Task: estimate the DFT-r2SCAN result for nickel beryllium silicide (Ni2BeSi) (Fm-3m, No. 225).
Answer: calculated energy gap 0.0 eV

Task: estimate the band alignment in G0W0 (on r2SCAN's bands) result for the ZnInAsSe (11-20) surface (R3m, No. 160).
Answer: quasiparticle ionisation energy (IE) from G_0W_0 5.82 eV, electron affinity χ at the G_0W_0 level 4.66 eV, G₀W₀ band-edge margin for HER at pH 7 -0.64 eV, hole driving force for water oxidation (G0W0, pH 7) 0.57 eV and lesser of the water reduction and oxidation margins at pH 7 from G_0W_0 band edges of the most stable face -0.64 eV

Q: What does DFT-r2SCAN give for the chalcopyrite LiAlTe2 (110) surface (remark: on (110), next to Al and Te)?
A: The r²SCAN barrier height ΔE‡ for dissociating adsorbed H2 is 1.00 eV, the dissociative adsorption barrier of gas-phase H2 (r2SCAN) is 0.894 eV, the r2SCAN final-state (FS) energy of H2 split into neighbouring adsorbates is 0.32 eV and the r²SCAN transition state energy for dissociative chemisorption of H2 is 0.89 eV.

Task: estimate the DFT-r2SCAN result for Zr6RuO (P-1) (remark: +2.31 eV on another face).
Answer: difference in adsorption energy (H minus CO) at the r2SCAN level 2.70 eV

Q: What does DFT-r2SCAN give for K2Si2O5 (C2/c, No. 15)?
A: The net magnetic moment μ is 0.0 μ_B/atom.

Q: What does r2SCAN+rVV10 give for the (10-11) face of strontium indium tin hydride (SrInSnH) (P3m1, No. 156) (remark: may be polar)?
A: The surface energy per unit area is 0.8 J m-2.

Q: What does r2SCAN+rVV10 give for ZnAu2SnTe3S (Cm, No. 8)?
A: The volumetric mass density is 7.23 g/cm³, the energy relative to competing phases is 191 meV per atom, the cohesive energy is 3.08 eV/atom and the N(EF) is 0.02 per eV per atom.

Q: What does DFT-r2SCAN give for Cu8HfTi15O40 (P1)?
A: The ΔEf is -2.6 eV/atom.

As measured, CaNb2O4 (Pbcm) has a volume of 12.55 Å³/atom (diffraction).
Task: estimate the DFT-r2SCAN result for calcium niobium oxide (CaNb2O4) (Pbcm, No. 57).
Answer: volume 13 Å^3/atom

Q: What does r2SCAN+rVV10 give for the (123) face of potassium copper tin telluride (K2Cu2SnTe4) (Ibam, No. 72)?
A: The surface energy per unit area is 0.3 J m-2.

Q: What does DFT-r2SCAN give for a neutral nitrogen vacancy defect in Ti3AsN (Cmcm, No. 63) (in the nitrogen-rich limit)?
A: The defect formation energy is 4.0 eV.

Task: estimate the DFT-r2SCAN result for YCoGa5 (P4/mmm).
Answer: bulk modulus 96 GPa

Q: What does r2SCAN, against HSE06's band edges give for the magnesium interstitial in delta′-SrSiO3?
A: The defect donor level below the conduction band edge is 1.94 eV and the deepest defect level measured from the nearest band edge is 1.94 eV.

Q: What does r2SCAN+D4 give for AlGePo (R-3m)?
A: The modulus of rigidity (G) is 18 GPa and the elastic modulus is 45 GPa.

Q: What does DFT-HSE06 give for ZnBeGe2N4 (Pc, No. 7) (carriers: holes)?
A: The HSE06 hole effective mass along the lightest direction is 0.53 m0, the maximum effective mass of holes over all directions with the HSE06 hybrid functional is 2.48 m0, the assured m*_DOS,h (HSE06) is 1.41 m0, the Nv*K* for holes (HSE06) is 1.4, the assured hole Fermi surface complexity factor (HSE06) is 1.4 and the min[E_VB1(k) − E_VB2(k)] for the top two valence bands near the VBM (HSE06) is 0.10 eV.

Task: estimate the r2SCAN+rVV10 result for the AgGaTeSe (012) surface (I2_12_12_1, No. 24).
Answer: surface energy per unit area 0.5 J m-2

Task: estimate the r2SCAN+rVV10 result for the (110) face of magnesium beryllium tin phosphide (MgBeSn2P4) (I-4, No. 82).
Answer: surface energy per unit area 1.0 J m-2

Task: estimate the DFT-r2SCAN result for a neutral oxygen vacancy defect in HfSi2O6 (C2/c, No. 15) (in the oxygen-rich limit).
Answer: defect formation energy 5.8 eV

Q: What does DFT-r2SCAN give for an isolated Tl solute atom in manganese iron germanide (MnFe2Ge3) (Cmmm, No. 65)?
A: The solution energy of Tl on the Ge site is 0.88 eV, the solution energy of Tl on the Ge site at saturation is 0.88 eV and the ΔV per Tl-for-Ge substitution is 9.6 Å^3.

Task: estimate the an optimally tuned hybrid result for CaB2C6 (Amm2).
Answer: calculated energy gap 0.9 eV

Task: estimate the DFT-r2SCAN result for the (21-30) face of strontium tin oxide (SrSn3O4) (P-62c, No. 190).
Answer: surface energy per unit area 0.5 J m-2

Task: estimate the DFT-r2SCAN result for dysprosium hafnium nitride (DyHf4N6) (C2/m, No. 12).
Answer: ΔEf -1.9 eV/atom

Task: estimate the DFT-r2SCAN result for the (10-12) surface of Zr3TlC2 (P63/mmc).
Answer: WF 3.2 eV

Q: What does DFT-HSE06 give for SrSi4O9 (P-6c2, No. 188)?
A: The calculated energy gap is 6.3 eV.

Task: estimate the r2SCAN+rVV10 result for the Aurivillius-phase CaBi2Ta2O9 (011) surface (Cmc2_1, No. 36) (remark: about 0.3 eV more on a face of like energy).
Answer: ionisation energy I at the semilocal level 6.65 eV and semilocal electron affinity χ = E_vac − EC 3.21 eV

Task: estimate the DFT-r2SCAN result for intermetallic Fe7Au (Im-3m, No. 229).
Answer: volume 13 Å^3/atom

Task: estimate the DFT-r2SCAN result for scandium telluride (Sc5Te6) (C2/m, No. 12).
Answer: ΔEf -1.4 eV/atom

Q: What does DFT-r2SCAN give for Sc2CoGeSi (C2/m, No. 12)?
A: The modulus of rigidity (G) is 78 GPa and the elastic modulus is 190 GPa.

Task: estimate the DFT-r2SCAN result for sodium vanadium oxide (NaV2O4) (C2/c, No. 15) (remark: the magnetic order is undecided).
Answer: largest atomic magnetic moment 1.15 μB, magnetic polarization J 0.42 T and energy change from FM to the most stable non-FM ordering 0.0 meV per magnetic atom

Experimentally, Sr2Cu2ZnO2S2 (I4/mmm) has a band gap of 2.7 eV.
Q: What does DFT-HSE06 give for Sr2Cu2ZnO2S2 (I4/mmm, No. 139)?
A: The calculated Eg^dir is 2.37 eV, the calculated band gap in the presence of spin-orbit coupling is 2.27 eV, the volumetric mass density is 5.39 g/cm³ and the energy relative to competing phases is 58 meV per atom.

Task: estimate the DFT-r2SCAN result for L12 TmPt3.
Answer: volumetric mass density 18.74 g/cm³, energy relative to competing phases -140 meV per atom and N(EF) 0.73 per eV per atom

Task: estimate the r2SCAN+rVV10 result for rubidium yttrium selenide (RbYSe2) (R-3m, No. 166).
Answer: volume 30 Å^3/atom